First-principles data

Task: estimate the PBEsol result for AgYbGe (P6̄2m).
Answer: G_iso 37.7 GPa, polycrystalline Young's modulus E 97.7 GPa, isotropic Poisson ratio ν 0.297, second-order elastic constant C11 120 GPa, second-order elastic constant C12 50.3 GPa and second-order elastic constant C13 68.0 GPa
In the lab, it shows a C11 of 61.8 GPa (hexagonal, single crystal, 4.2 K, zero field, ultrasonic phase comparison).

Q: What does PBE0 give for awaruite (Ni₃Fe)?
A: The G_iso is 101 GPa, the polycrystalline Young's modulus E is 257 GPa, the isotropic Poisson ratio ν is 0.269, the second-order elastic constant C11 is 260 GPa, the second-order elastic constant C12 is 149 GPa and the second-order elastic constant C13 is 149 GPa.
Experimentally, it has a C11 of 250.8 GPa (rectangular parallelepiped resonance) and a C12 of 148 GPa (298 K).

Task: estimate the PBE0 result for VNaSi₂O₆ pyroxene.
Answer: G_iso 70.5 GPa, polycrystalline Young's modulus E 177 GPa, isotropic Poisson ratio ν 0.257, second-order elastic constant C11 223 GPa, second-order elastic constant C12 89.2 GPa and second-order elastic constant C13 55.1 GPa

Q: What does r2SCAN0 give for H-phase AlTi₂N?
A: The G_iso is 145 GPa, the polycrystalline Young's modulus E is 345 GPa, the isotropic Poisson ratio ν is 0.189, the second-order elastic constant C11 is 390 GPa, the second-order elastic constant C12 is 78.4 GPa and the second-order elastic constant C13 is 98.9 GPa.
Measurements on it find a shear modulus of 112 GPa (ultrasonic pulse echo), a Young's modulus of 285 GPa (211 MAX phase) and a Poisson's ratio of 0.18 (MAX phase, hexagonal).

Q: What does vdW-DF-cx give for CaB₃O₃(OH)₅·4H₂O (P2₁/c) (remark: it relaxed far from the starting structure)?
A: The G_iso is 18.3 GPa, the polycrystalline Young's modulus E is 46.2 GPa, the isotropic Poisson ratio ν is 0.265, the second-order elastic constant C11 is 64.8 GPa, the second-order elastic constant C12 is 19.1 GPa and the second-order elastic constant C13 is 19.0 GPa.

Task: estimate the rev-vdW-DF2 result for barite (barium sulfate).
Answer: G_iso 20.2 GPa, polycrystalline Young's modulus E 54.2 GPa, isotropic Poisson ratio ν 0.344, second-order elastic constant C11 95.7 GPa, second-order elastic constant C12 52.3 GPa and second-order elastic constant C13 34.2 GPa
Measurements on it find a shear modulus of 23.8 GPa (barite, isotropic polycrystal average), a Young's modulus of 57.8 GPa (barite, polycrystal, natural massive barite) and a Poisson's ratio of 0.32 (barite, isotropic polycrystalline average).

Task: estimate the r2SCAN+rVV10 result for zinc-blende gallium antimonide (F4̄3m).
Answer: G_iso 34.9 GPa, polycrystalline Young's modulus E 86.7 GPa, isotropic Poisson ratio ν 0.242, second-order elastic constant C11 88.6 GPa, second-order elastic constant C12 39.6 GPa and second-order elastic constant C13 39.6 GPa
In experiments on it, the shear modulus is 35.4 GPa (zincblende, isotropic polycrystal average), the Young's modulus is 76 GPa (sphalerite), the Poisson's ratio is 0.3 (sphalerite), the C11 is 88.38 GPa (zinc blende, 300 K) and the C12 is 40.23 GPa (single crystal, 300 K).

Q: What does r2SCAN+D4 give for Ti₃GeC₂ MAX phase?
A: The G_iso is 140 GPa, the polycrystalline Young's modulus E is 338 GPa, the isotropic Poisson ratio ν is 0.205, the second-order elastic constant C11 is 383 GPa, the second-order elastic constant C12 is 98.5 GPa and the second-order elastic constant C13 is 100 GPa.
Experiment gives it a shear modulus of 145 GPa (polycrystal, 298 K, resonant ultrasound spectroscopy), a Young's modulus of 323 GPa (ceramic) and a Poisson's ratio of 0.19 (300 K, ultrasonic pulse echo).